WMoSe2Te2 (space group P-6m2)
functional: rSCAN
remark: doubtful: it includes the strain energy of another functional's geometry
E$_{f}$: -0.40 eV per atom

cadmoselite (cadmium selenide)
functional: DFT-PBE
E$_{f}$: -0.63 eV per atom
measured: formation enthalpy = -140 kJ/mol (298 K, thermochemical tables)

Cd3ZnS3Se (space group Pm)
functional: PET-MAD-S 1.6 (machine-learned potential)
E$_{f}$: -0.85 eV per atom

AlNbTiC (space group No. 186)
functional: DFT-PBEsol
remark: doubtful: it includes the strain energy of another functional's geometry
E$_{f}$: -0.70 eV per atom

scandium niobate (space group No. 115)
functional: DFT-PBEsol
remark: doubtful: it includes the strain energy of another functional's geometry
E$_{f}$: -3.05 eV per atom

Co6CrGe6 (space group P6/mmm)
functional: DFT-PBE
E$_{f}$: -0.15 eV per atom

BeFe$_{2}$V (space group No. 225)
functional: DFT-PBEsol
E$_{f}$: -0.29 eV per atom

CuLuSSe (space group No. 109)
functional: DFT-r2SCAN
E$_{f}$: -1.33 eV per atom

In3BP3Sb (space group P3m1)
functional: PET-OMat-S (machine-learned potential)
E$_{f}$: 0.21 eV per atom

Ge3 Ho2 Ni1 (space group P6/mmm)
functional: DFT-PBE
E$_{f}$: -0.73 eV per atom

ZrPb$_{2}$GeO$_{6}$ (space group No. 38)
functional: DFT (LDA)
remark: doubtful: it includes the strain energy of another functional's geometry
E$_{f}$: -2.25 eV per atom

Al3NP2 (space group I-4m2)
functional: DFT-PBE
E$_{f}$: -0.66 eV per atom

Ga$_{2}$NP (space group No. 187)
functional: PBE+D3(BJ)
remark: doubtful: it relaxed to a cell whose proportions differ from the given one's by over 8%
E$_{f}$: 0.37 eV per atom

RePtSe$_{4}$ (space group No. 10)
functional: rev-vdW-DF2
E$_{f}$: -0.14 eV per atom

NbAg7 (space group Im-3m)
functional: DFT-PBE
E$_{f}$: 0.36 eV per atom

PtHfSi$_{2}$ (space group No. 51)
functional: DFT-PBEsol
remark: doubtful: it includes the strain energy of another functional's geometry
E$_{f}$: -0.68 eV per atom

Sn$_{4}$Ag$_{3}$Pd (space group No. 10)
functional: vdW-DF2
E$_{f}$: 0.00 eV per atom

AlPtCo (space group No. 156)
functional: DFT-PBEsol
E$_{f}$: -0.32 eV per atom

ScAlGa2O6 (space group R3)
functional: DFT-PBE
remark: doubtful: it includes the strain energy of another functional's geometry
E$_{f}$: -2.48 eV per atom

Li$_{2}$HSeCl (space group No. 74)
functional: MACE-MPA-0 (machine-learned potential)
E$_{f}$: -1.10 eV per atom

ordered AlAs$_{0.75}$Sb$_{0.25}$ (space group No. 156)
functional: AM05
E$_{f}$: -0.29 eV per atom

NiPr$_{2}$C$_{4}$ (space group No. 72)
functional: DFT-PBE
E$_{f}$: -0.14 eV per atom

BaSrRuPbO6 (space group I-4)
functional: MACE-MPA-0 (machine-learned potential)
E$_{f}$: -1.88 eV per atom

ordered Hg$_{0.25}$Zn$_{0.75}$Te (space group No. 156)
functional: PET-OMat-S+D3(BJ) (machine-learned potential)
E$_{f}$: -0.29 eV per atom